Calculated properties

1. hexagonal HfPtAl (space group P6̄2m): r2SCAN formation energy -1.11 eV/atom
2. monoclinic LaZnGe₂ (space group P2₁/m): r2SCAN formation energy -0.60 eV/atom
3. rhombohedral Cs₄BaI₅ (space group R3̄m): r2SCAN formation energy -1.69 eV/atom
4. CdMnAl4Se8 (space group P-4): r2SCAN+rVV10 formation energy -0.97 eV/atom
5. Sr2Ti6O13 (space group C2/m): r2SCAN formation energy -3.35 eV/atom
6. κ-Hf₉W₄S: r2SCAN formation energy -0.31 eV/atom
7. trigonal K₃V₃O₈ (space group P3̄m1): r2SCAN+U formation energy -2.45 eV/atom
8. cubic ZrNi₄Pt (space group F4̄3m): r2SCAN formation energy -0.51 eV/atom
9. cubic BaPtO₃ (space group Pm3̄m): r2SCAN formation energy -1.52 eV/atom
10. orthorhombic Sc₃CoC₄ (space group Immm): r2SCAN+rVV10 formation energy -0.56 eV/atom
11. monoclinic Ga2S3 (space group Cc): r2SCAN formation energy -0.81 eV/atom; vs lab value: formation enthalpy -516 kJ/mol (298 K, thermochemical tables)
12. Be2TeSe (space group I-42d): HSE06+D3 formation energy -0.67 eV/atom
13. Ag5In2Cl12 (space group C2/m): r2SCAN formation energy -0.93 eV/atom
14. α-MnMoO₄: HSE06 formation energy -2.03 eV/atom; vs lab value: formation enthalpy -284.8 kcal/mol (298 K, solution calorimetry)
15. NiTcSb2O6 (space group C2/c): r2SCAN+U formation energy -1.42 eV/atom
16. tetragonal Ag₅Te₄ (space group I4/m): r2SCAN+rVV10 formation energy -0.01 eV/atom
17. trigonal CaAl₂Ge₂ (space group P3̄m1): r2SCAN formation energy -0.48 eV/atom
18. trigonal Sr₃Ge₆O₉N₄ (space group P3): r2SCAN formation energy -1.73 eV/atom
19. tetragonal Th₂Rh₂Pb (space group P4/mbm): r2SCAN formation energy -0.89 eV/atom
20. tetragonal Pt₂Si: r2SCAN formation energy -0.77 eV/atom; vs lab value: formation enthalpy -190 kJ/mol (298.15 K, calorimetry)
21. orthorhombic V₃GaN (space group Cmcm): r2SCAN formation energy -0.78 eV/atom
22. trigonal Ba₃Pt₂Zn₂As₄ (space group P3̄m1): r2SCAN formation energy -0.98 eV/atom
23. monoclinic Pd₆Ag₃Ge (space group P2₁/m): r2SCAN formation energy -0.20 eV/atom
24. Nb2ReB2 (space group P4/mbm): r2SCAN formation energy -0.73 eV/atom